DFT results

GGA-PBEsol predicts that PbSnSSe (space group P21/m) has a bulk modulus B of 56 GPa.
GGA-PBEsol predicts that tetragonal VTaHf<sub>2</sub>C<sub>4</sub> (space group I4/mmm) has a lowest zone-centre optic mode frequency (negative when imaginary) of 160.2 cm-1.
MACE-MPA-0 (machine-learned potential) gives rhombohedral ZnPdMgSr (space group R3m) a mean atomic volume of 25.2 Å3/atom.
r²SCAN predicts that rock-salt TiN (space group Fm-3m) (+2.4% biaxial strain in the (111) plane, other dimensions held) has a resistivity ρ at 300 K of 22.2 μΩ cm. As measured, unstrained TiN (Fm-3m) has a resistivity of 22 μΩ cm (298 K).
GGA-PBEsol predicts that SrCa3S4 (space group R-3m) has a bulk modulus B of 59 GPa.
DD-RSH-CAM predicts that trigonal zinc oxide (space group P3m1) ((0001) in-plane biaxial strain of +2.4%) has a computed band-gap energy of 3.68 eV. Measurements on unstrained ZnO (hexagonal) find a band gap of 3.3 eV (4 K, direct).
HSE gives trigonal Cd<sub>2</sub>MgS<sub>3</sub> (space group P-3m1) a computed direct band gap of 2.522 eV.
MACE-MPA-0 (machine-learned potential) gives cubic FeRuTiSc (space group F-43m) (cell parameters taken from ScZrRuFe) (remark: without LO-TO splitting) an ω<sub>max</sub>(Γ) of 222 cm-1.
BEEF-vdW predicts that rhombohedral Sn<sub>2</sub>CuSb (space group R3m) (remark: doubtful) has a mean Fermi velocity ⟨v<sub>F</sub>⟩ of 8.339 10⁵ m/s.
mTASK gives orthorhombic ordered K0.75Rb0.25Cl (space group Cmmm, #65) a computed direct band gap of 10.26 eV.
r²SCAN predicts that orthorhombic Pt<sub>2</sub>Hf (space group Fmmm) has a lattice parameter a of 4.863 Å, a lattice parameter b of 4.866 Å, a lattice parameter c of 8.707 Å, a D<sub>calc</sub> of 18.33 g/cm3, an average nearest-neighbor distance of 2.787 Å and a mean interatomic distance between hafnium and its 10 nearest neighbouring atoms of 2.834 Å.
revTPSS gives Pb2SbI (space group R-3m) a heat of formation of -0.27 eV per atom.
HSEsol gives RhNi2Sn (space group P4/mmm) a magnetization M of 0.29 Bohr magnetons per atom.
AM05 predicts that hexagonal manganese carbodiimide (space group P-6m2) (cell parameters taken from FeCN<sub>2</sub>) has a magnetization M of 0.00 Bohr magnetons per atom.
N12 predicts that tetragonal Mg<sub>2</sub>SrH<sub>6</sub> (space group P4/mmm) (under 4 GPa pressure) has a lowest zone-centre optic mode frequency (negative when imaginary) of 178.4 cm-1, a mean electronic dielectric constant ε<sub>∞</sub> of 3.704, a n<sub>∞</sub> (orientational average) of 1.925 and a birefringence Δn (n<sub>e</sub> − n<sub>o</sub>) of -0.133.
HSEsol gives B19 IrMo (space group Pmma) a computed band-gap energy of 0.00 eV. Experimentally, IrMo (Pmma) has a band gap of 0 eV (a metal, no gap).
r²SCAN gives D019 Ir<sub>3</sub>W (space group P6<sub>3</sub>/mmc) a mean atomic volume of 14.4 Å3/atom. Experiment gives Ir3W (P63/mmc) a volume of 14.35 Å³/atom (diffraction).
TM gives PdCd (space group Pnma) a mean density of states in a window of roughly ±0.2 eV centred on E<sub>F</sub> of 0.409 states/eV per atom.
r²SCAN predicts that tetragonal RbFr<sub>2</sub>H<sub>3</sub> (space group I4/mmm) (-3% (100) biaxial strain, out-of-plane dimension fixed) has an average nearest-neighbor distance of 2.997 Å, a minimum distance from Rb to its nearest neighbors of 2.902 Å and a maximum distance from Rb to its first-shell neighbors of 3.137 Å.
MACE-MPA-0 (machine-learned potential) gives CoAgSn4 (space group P4/mmm) a mean atomic volume of 23.1 Å3/atom.
MACE-MPA-0 (machine-learned potential) predicts that tetragonal AgLuYO<sub>2</sub> (space group I4mm) has a bulk modulus B of 65 GPa.
rVV10 predicts that Al2Sn2Si2O11 (space group P-1) has a m<sub>e</sub>* of 0.48 m_e.
HSE predicts that rhombohedral Ga<sub>4</sub>C<sub>3</sub> (space group R-3m) ((0001) in-plane biaxial strain of +0.8%) has an out-of-plane strain normal to (0001) of -0.357 %.
r²SCAN predicts that Pb2Si3Ge5 (space group R3m) (remark: metallic, and in good metals electrons carry most of the heat; the lattice part leaves out scattering by electrons, so may be too high) has a lowest zone-centre optic mode frequency (negative when imaginary) of 27.40 cm-1, a directionally averaged lattice thermal conductivity κ<sub>L</sub> at 300 K of 11.70 W/mK, a phonon thermal conductivity perpendicular to the c-axis at 300 K of 14.90 W/mK and a κ<sub>l</sub>,avg (300 K, no isotope scattering) of 12.69 W/mK.
GGA-PBEsol gives ZrAg5O3 (space group P31m) a mean atomic volume of 14.8 Å3/atom.
optB88-vdW gives triclinic CdZn<sub>3</sub>Mg<sub>2</sub>Se<sub>4</sub>Te<sub>2</sub> (space group P1) a computed band-gap energy of 1.34 eV.
PBEsol+D3(BJ) gives trigonal Be<sub>6</sub>S<sub>5</sub>O (space group P31m) ((0001) in-plane biaxial strain of +1.6%) a lowest zone-centre optic mode frequency (negative when imaginary) of 170.5 cm-1, a mean electronic dielectric constant ε<sub>∞</sub> of 5.343, a n<sub>∞</sub> (orientational average) of 2.312 and a birefringence Δn (n<sub>e</sub> − n<sub>o</sub>) of 0.022.
MN15 gives cubic BiCaNa (space group F-43m) a computed direct band gap of 2.309 eV.
WC predicts that cubic MgCs<sub>2</sub>GeCl<sub>6</sub> (space group Fm-3m) (cell parameters taken from Cs<sub>2</sub>CdGeCl<sub>6</sub>) has a computed direct band gap of 3.285 eV.
HSE predicts that tetragonal InCuNi<sub>2</sub> (space group P4/mmm) has an elastic constant C<sub>33</sub> of 193.2 GPa, an elastic constant C<sub>44</sub> of 95.06 GPa, a Poisson's ratio (Hill) of 0.311, a longitudinal wave velocity of the polycrystalline aggregate of 4.954 km/s, a speed of sound (shear waves, polycrystal) of 2.595 km/s and a θ<sub>D</sub> from elastic constants of 366.9 K.
r²SCAN predicts that cubic Li<sub>3</sub>Au (space group Pm-3m) (remark: without LO-TO splitting) has an ω<sub>max</sub>(Γ) of 418 cm-1.
r²SCAN gives cubic In<sub>2</sub>NiPd (space group Fm-3m) a mean density of states in a window of roughly ±0.2 eV centred on E<sub>F</sub> of 0.374 states/eV per atom, a mean Fermi velocity ⟨v<sub>F</sub>⟩ of 9.275 10⁵ m/s, an intraband plasma frequency ω<sub>p</sub> (isotropic average) of 7.381 eV and a ρ<sub>0λ</sub> averaged over transport directions of 8.657 10⁻¹⁶ Ω m².